Calculated properties

formula, space group, system, theory, remark, highest-frequency Γ mode without LO–TO splitting [1/cm], expt.
Cu2ZnGeTe2Se2, P1, -, GGA-PBEsol, without LO-TO splitting, 236, -
tetragonal CuIrZnZr, I-4m2, -, HSE, without LO-TO splitting, 233, -
orthorhombic Pb2SSe3Sn2, Pmm2, +0.75% axial strain in the [010] direction, r²SCAN, without LO-TO splitting, 195, -
cubic AgPd2Zn, Fm-3m, 12 GPa, r²SCAN, without LO-TO splitting, 227, -
BaMgAuGa2, Imm2, -, GGA-PBEsol, without LO-TO splitting, 235, -
Sc2IrNi3, R-3m, -, GGA-PBEsol, without LO-TO splitting, 337, -
In3AlP3As, Amm2, -, r²SCAN, without LO-TO splitting, 398, -
zinc blende HgSe, -, ε_biax = -2% in the (110) plane, PET-OMat-S (machine-learned potential), without LO-TO splitting, 123, "unstrained HgSe (F-43m): highest zone-centre phonon 133 cm⁻¹ (90 K, Raman scattering)"
Y2InCu3, P4mm, -, GGA-PBEsol, without LO-TO splitting, 182, -
trigonal B2BrCa4ClO6, P3m1, -, GGA-PBEsol, without LO-TO splitting, 1269, -
rhombohedral Ge4SSeTe2, R3m, -, MACE-MPA-0 (machine-learned potential), without LO-TO splitting, 221, -
tetragonal AuRu2Sc3, P4/mmm, -, GGA-PBEsol, without LO-TO splitting, 321, -
orthorhombic Co3V2, Immm, 12 GPa, r²SCAN, without LO-TO splitting, 323, -
Hf2Ru, P4/mmm, -, HSE, without LO-TO splitting, 209, -
Zn4SSe2Te, Pmm2, -, PET-MAD-S 1.6 (machine-learned potential), without LO-TO splitting, 289, -
triclinic AsF6O2P, P-1, 4 GPa, HSE06+D3(BJ), without LO-TO splitting, 1234, -
rhombohedral As4Cd3HgSb4, R3m, ε_biax = +1.5% in the (0001) plane, CHGNet 0.3.0 (machine-learned potential), doubtful: it relaxed to a cell whose proportions differ from the given one's by over 8%; without LO-TO splitting, 146, -
trigonal Al2CuNi2, P3m1, -, PET-OMat-S (machine-learned potential), without LO-TO splitting, 386, -
tetragonal Ba2CrO4, I4/mmm, -, SevenNet-l3i5 (machine-learned potential), without LO-TO splitting, 454, -
AuCu I, -, -1% axial strain in the [110] direction, PET-OMat-S (machine-learned potential), without LO-TO splitting, 188, -
Zn2Hg4STe5, P3m1, -, r²SCAN, without LO-TO splitting, 298, -
orthorhombic AlN4ScY2, Pmmm, -, PET-MAD-S 1.6 (machine-learned potential), without LO-TO splitting, 668, -
alpha-Bi2Se3, -, +1.2% axial strain in the [11-20] direction, DFT-LDA, without LO-TO splitting, 179, "unstrained Bi2Se3 (rhombohedral alpha, R-3m): highest zone-centre phonon 172 cm⁻¹ (single crystal, Raman spectroscopy)"
La4Mg3Ga, R-3m, at 3 GPa, GGA-PBEsol, without LO-TO splitting, 227, -